Computed values

## Ba2ZrSnO6 (Fm-3m, No. 225), at 6 GPa
DFT-r2SCAN results
lowest optical phonon at the zone centre (negative if imaginary): 69.12 cm⁻¹
mean lattice thermal conductivity at 300 K: 9.876 W/(m K)
mean lattice thermal conductivity at 300 K with a single isotope of each element: 10.03 W/(m K)

## Al4Se3S3 (P1)
PET-OMAD-S+D3(BJ) (machine-learned potential) results
volume: 22 Å³/atom

## brownmillerite barium indate, +2% biaxial strain in the (001) plane
DFT-HSE06 results
theoretical smallest direct gap: 2.057 eV
lab value: Ba2In2O5 (Ima2): optical gap = 2.94 eV (at an unstated temperature, by diffuse reflectance spectroscopy, on a polycrystal)

## Mg3SSeTe (Cm, No. 8)
mBEEF results
formation energy: -1.3 eV/atom

## WPt3Zn2 (P4/mmm, No. 123)
r²SCAN+D3(BJ)-ATM results
formation energy: -0.5 eV/atom

## Bi2Te2Se (C2/m)
HSE06+D3(BJ) results
theoretical band gap: 0.4 eV
lab value: Bi2Te2Se (R-3m): band gap = 0.3 eV

## BeHg5Se4Te2 (P3m1, No. 156)
DFT-PBEsol results
remark: without LO-TO splitting
highest zone-center phonon frequency: 456 cm-1

## pyrite-type lead dioxide, +4.5% shear strain between [110] and [001]
SG4 results
remark: without LO-TO splitting
highest zone-center phonon frequency: 542 cm-1
lab value: unstrained PbO2 (P42/mnm): highest zone-centre phonon = 653 cm⁻¹ (Raman)

## IrRu3 (Imm2, No. 44)
r²SCAN+SOC results
density of states within about 0.4 eV of the Fermi level: 0.818 states/eV per atom

## lutetium oxybromide (P4/nmm, No. 129)
optB88-vdW results
remark: doubtful: it includes the strain energy of another functional's geometry
formation energy: -3.2 eV/atom

## CsScS2 (C2/c, No. 15)
DFT-PBEsol results
theoretical smallest direct gap: 2.662 eV

## CdZr2N (R3m, No. 160)
rSCAN results
remark: doubtful: it includes the strain energy of another functional's geometry
formation energy: -1.1 eV/atom